formula  space group  experiment  method  result
InCuSnBi  No. 156  -  MACE-MPA-0 (machine-learned potential)  elastic constant C44 16.31 GPa; Poisson's ratio (Hill average) 0.374; longitudinal speed of sound in a polycrystal 2.522 km/s; transverse speed of sound in a polycrystal 1.132 km/s; elastic Debye temperature 127.7 K
Ta2W3N5  No. 187  -  PET-OMat-S (machine-learned potential)  elastic constant C44 104.6 GPa; Poisson's ratio (Hill average) 0.308; longitudinal speed of sound in a polycrystal 5.936 km/s; transverse speed of sound in a polycrystal 3.128 km/s; elastic Debye temperature 473.7 K
B2 CoAl  -  Debye temperature 630 K (calorimetric, adiabatic low-temperature calorimetry)  PBEsol  elastic constant C44 154.9 GPa; Poisson's ratio (Hill average) 0.246; longitudinal speed of sound in a polycrystal 7.477 km/s; transverse speed of sound in a polycrystal 4.341 km/s; elastic Debye temperature 640.7 K
In2Al2As3Sb  R3m  -  SevenNet-0 (machine-learned potential)  elastic constant C44 18.57 GPa; Poisson's ratio (Hill average) 0.327; Vickers hardness (empirical estimate) 3.016 GPa; longitudinal speed of sound in a polycrystal 4.069 km/s; transverse speed of sound in a polycrystal 2.065 km/s; elastic Debye temperature 227.1 K
Co3Cu4Ti  P3m1  -  SevenNet-0 (machine-learned potential)  elastic constant C44 20.20 GPa
AuBiSn2  No. 164  -  PET-MAD-S 1.6 (machine-learned potential)  elastic constant C44 20.60 GPa; Poisson's ratio (Hill average) 0.373; longitudinal speed of sound in a polycrystal 3.039 km/s; transverse speed of sound in a polycrystal 1.369 km/s; elastic Debye temperature 152.3 K
Hg4SSe3  No. 156  -  PET-MAD-S 1.6 (machine-learned potential)  elastic constant C44 12.56 GPa; Poisson's ratio (Hill average) 0.363; longitudinal speed of sound in a polycrystal 2.959 km/s; transverse speed of sound in a polycrystal 1.371 km/s; elastic Debye temperature 149.8 K
MgCaZnO3  No. 156  -  MACE-MPA-0 (machine-learned potential)  elastic constant C44 1.79 GPa
hcp Pd  -  -  EAM (force field)  elastic constant C44 36.23 GPa
Fe  No. 225  -  LDA  elastic constant C44 289.1 GPa
Pb3C2Ge  P63mc  -  PET-OMat-S (machine-learned potential)  elastic constant C44 20.49 GPa; Poisson's ratio (Hill average) 0.332; longitudinal speed of sound in a polycrystal 3.059 km/s; transverse speed of sound in a polycrystal 1.533 km/s; elastic Debye temperature 178.6 K
KSr2AsBr2  No. 187  -  PET-MAD-S 1.6 (machine-learned potential)  elastic constant C44 16.95 GPa; Poisson's ratio (Hill average) 0.268; longitudinal speed of sound in a polycrystal 3.532 km/s; transverse speed of sound in a polycrystal 1.988 km/s; elastic Debye temperature 203.2 K